[revPBE] lutetium orthoaluminate in R32 (remark: doubtful: it includes the strain energy of another functional's geometry): ΔEf = -2.97 eV atom⁻¹
[PBE0@PBE] AsLi6NbO8 in P2, +1% uniaxial strain along [010]: calculated VBM–CBM gap = 5.87 eV
[PET-OMat-S (machine-learned potential)] copper, +1.6% uniaxial strain along [110]: strain energy per atom = 1.162 meV per atom, uniaxial tensile stress (negative in compression) = 1.865 GPa
[DFT (LDA)] Gd2RuMnO6 in Fm-3m: volume = 10.8 Å^3/atom
[DFT-HSE06] As3Ga2In4Sb3 in P3m1: calculated VBM–CBM gap = 0.00 eV
[DFT-PBEsol] LiMg6MnO8 in P4/mmm, +2% biaxial strain in the (100) plane: total magnetic moment per atom = 0.25 μ_B/atom
[DFT-PBE] strontium magnesium tungstate in I4/m, +0.8% uniaxial strain along [001] (remark: doubtful): harmonic mean of the directional hole effective masses = 1.959 m₀
[DFT-HSE06] strontium titanium trioxide in Amm2: calculated minimum vertical band gap = 4.029 eV; vs measured: SrTiO3 (Pm-3m): smallest direct gap = 3.85 eV (spectroscopic ellipsometry at room temperature)